DFT results

Q: What does HSE06+D3 give for HfSnS4 (C2/m)?
A: The a-axis length is 13.61 Å, the lattice parameter b is 3.622 Å, the c is 6.350 Å, the calculated density is 5.053 g/cm3, the mean nearest-neighbor separation is 2.534 Å and the ∠(a, c) of the conventional cell is 116.7 °.

Q: What does GGA-PBEsol give for TbMnSb2 (P4/nmm, tetragonal) (+2.4% biaxial strain parallel to (001))?
A: The a-axis length is 4.349 Å, the c is 9.686 Å, the calculated density is 8.291 g/cm3, the mean nearest-neighbor separation is 2.908 Å, the min. Mn–1NN distance is 2.673 Å and the maximum distance from Mn to its first-shell neighbors is 3.299 Å.

Q: What does r²SCAN give for YScGaN3 (Imm2) (at 7.5 GPa)?
A: The a-axis length is 3.174 Å, the lattice parameter b is 4.629 Å, the c is 9.446 Å, the calculated density is 5.878 g/cm3, the mean nearest-neighbor separation is 2.179 Å and the min. Ga–1NN distance is 2.109 Å.

Q: What does r²SCAN give for Sr3RuO6 (R-3, rhombohedral)?
A: The a-axis length is 9.832 Å, the c is 11.36 Å, the calculated density is 4.819 g/cm3 and the mean nearest-neighbor separation is 2.096 Å.

Q: What does r²SCAN give for MnIn12 (Im-3) (at 3 GPa)?
A: The a-axis length is 8.499 Å, the calculated density is 7.750 g/cm3, the mean nearest-neighbor separation is 3.065 Å, the min. In–1NN distance is 3.065 Å, the maximum distance from In to its first-shell neighbors is 3.250 Å and the relative volume variation is -5.883 %.

Q: What does HSE06 give for Pb4GaTaO8 (Cmmm) (at 2 GPa)?
A: The a-axis length is 5.543 Å, the lattice parameter b is 12.87 Å, the c is 5.539 Å, the calculated density is 10.14 g/cm3 and the mean nearest-neighbor separation is 2.123 Å.

Q: What does r2SCAN+rVV10 give for PdS6Br2 (P-1, triclinic) (uniaxial strain ∥ [001]: +1%)?
A: The a-axis length is 4.243 Å, the lattice parameter b is 7.247 Å, the c is 7.775 Å, the calculated density is 3.579 g/cm3, the mean nearest-neighbor separation is 2.177 Å and the min. S–1NN distance is 2.041 Å.

Q: What does r2SCAN+D3(BJ) give for TaNbS (P4mm, tetragonal)?
A: The a-axis length is 3.316 Å, the c is 9.179 Å, the calculated density is 10.06 g/cm3 and the mean nearest-neighbor separation is 2.571 Å.

Q: What does r²SCAN give for Sr2Cu2O5 (Pbam, orthorhombic) (uniaxial strain ∥ [100]: +1.2%)?
A: The a-axis length is 5.544 Å, the lattice parameter b is 10.85 Å, the c is 3.691 Å, the calculated density is 5.717 g/cm3, the mean nearest-neighbor separation is 2.022 Å and the min. Cu–1NN distance is 1.844 Å.
When Sr2Cu2O5 (Pbam) is measured, a = 5.424, b = 10.837, c = 3.731 Å (powder X-ray diffraction, on the paper's own axes).

Q: What does r²SCAN give for ordered Rb1.5K0.5CaPb (Pm, monoclinic) (+1% biaxial strain parallel to (100))?
A: The a-axis length is 7.437 Å, the lattice parameter b is 7.578 Å, the c is 7.665 Å, the calculated density is 3.109 g/cm3, the mean nearest-neighbor separation is 3.540 Å and the min. Rb–1NN distance is 3.937 Å.

Q: What does GGA-PBEsol give for SiO2 (P21, monoclinic)?
A: The a-axis length is 4.984 Å, the lattice parameter b is 8.309 Å, the c is 5.068 Å, the calculated density is 2.183 g/cm3, the mean nearest-neighbor separation is 1.611 Å and the ∠(a, c) of the conventional cell is 119.4 °.
Measurements on SiO2 (phase not stated) find a density of 2.65 g/cm³ (crystalline).

Task: estimate the r²SCAN result for ordered GeS0.2Se0.4Te0.4 (R-3m, rhombohedral) (P = 4 GPa).
Answer: a-axis length 3.970 Å, c 48.31 Å, calculated density 6.108 g/cm3, mean nearest-neighbor separation 2.783 Å, min. Ge–1NN distance 2.697 Å and maximum distance from Ge to its first-shell neighbors 2.892 Å